- TiMnAl₂ (P4/mmm, No. 123): PBEsol density of states within about 0.4 eV of the Fermi energy 0.747 states/eV per atom, degree of spin polarisation around E_F -19.75 %, maximum local spin moment 2.293 μB
- Rb₄TlF₅ (I4, No. 79), neutral point defect Vac_F (6-fold site), calculated in a cell of 40 atoms: r2SCAN total spin magnetic moment of the cell 1 μB, maximum local spin moment 0.089 μB
- stannite-type Cu₂CdGeTe₄: GW (G0W0@r2SCAN) theoretical energy gap between occupied and unoccupied states 0.285 eV
- ScAuAgGa(110) (F-43m, No. 216), 9.2 Å thick: TM E_vac − E_F 4.04 eV
- YGaAl₂N₄ (Pm, No. 6), point defect Pb_Ga, 1/4 substitution: PET-OMat-S (machine-learned potential) substitutional energy 3.50 eV
- CaY₂HfP₄ (P2/m, No. 10): PET-OMAD-S (machine-learned potential) atomic volume 21.0 Å³/atom
- TaRu3IrCo3 (P-4m2), neutral Ta-on-Co antisite (next to 2 Co, 2 Ir, 6 Ru and 2 Ta), 32-atom cell, from the pure elements: HSE06 (remark: doubtful: it includes the strain energy of another functional's geometry) defect formation energy -1.85 eV
- YCu₄As₂(100) (P4₂/mnm, No. 136), 3.7 Å thick: r2SCAN specific surface energy 1.17 J/m^2
- Mg₂Pd₈Zn (P4/mmm, No. 123), point defect Au_Mg, Au doping level: 25%: rev-vdW-DF2 density of states within about 0.4 eV of the Fermi energy 0.797 states/eV per atom
- Ti₃NbCo₄Si₄ (Pm, No. 6): PBEsol atomic volume 14.3 Å³/atom
- Ba4LaO5 (I4), (100) surface, 4.3 Å film: r2SCAN theoretical VBM–CBM gap 0.00 eV
- GaAl₂As₂Sb (Imm2, No. 44): HSE06 atomic volume 24.9 Å³/atom
- AgHgSI(010) (P2₁2₁2₁, No. 19), 7.6 Å thick: r2SCAN theoretical direct band gap 2.208 eV
- rhombohedral Ba₂BiTaO₆, point defect Lu_Ta, 1/4 substitution: r2SCAN maximum local spin moment 0.185 μB
- carbon nitride imide (HC₂N₃), (110) slab, 11.6 Å thick: r2SCAN CBM depth below vacuum 3.45 eV
- Ti3Pd5 (P4/mmm), Ge substituting for Ti (next to 10 Pd and 4 Ti), 1 in 12: r2SCAN lattice parameter a 3.265 Å, lattice constant c 11.53 Å, average distance from the impurity site to the 14 nearest atoms 2.894 Å, relative change in volume per atom -0.307 %
- L12 CrPt₃ (Pm-3m, No. 221), point defect In_Cr, 1/8 substitution: LDA (VWN) (remark: doubtful) total spin magnetic moment of the cell 17.94 μB
- silver tetraiodomercurate(II) (I-42m, No. 121), (101) slab, 5.7 Å thick: HSE06 ionization potential (IP) 6.61 eV
- RuWNiCuAl₄ (Fmm2, No. 42): vdW-DF density of states within about 0.4 eV of the Fermi energy 0.353 states/eV per atom
- La₂AgAu (Pmn2₁, No. 31): r2SCAN atomic volume 28.0 Å³/atom
- CsAgTeS₃ (P2₁/c, No. 14): PBEsol bulk modulus 18 GPa
- ordered PbSe₀.₅Te₀.₅(11-20) (R3m, No. 160), 8.7 Å thick: SOGGA theoretical VBM–CBM gap 1.14 eV; vs experimental value: bulk PbSe0.5Te0.5 (alloy, Fm-3m): band gap = 0.3 eV (300 K, optical gap)
- Ru₃CuAl₈ (Immm, No. 71): MACE-MPA-0 (machine-learned potential) softest optical mode frequency at q = 0 (negative if unstable) -40.55 cm^-1
- ordered ZnSn₀.₅Ge₀.₅As₂ (I-4, No. 82): HSE06 lattice parameter a 5.792 Å, lattice constant c 11.51 Å, crystal density 5.348 g cm⁻³, average nearest-neighbor distance 2.477 Å, minimum nearest-neighbour distance 2.450 Å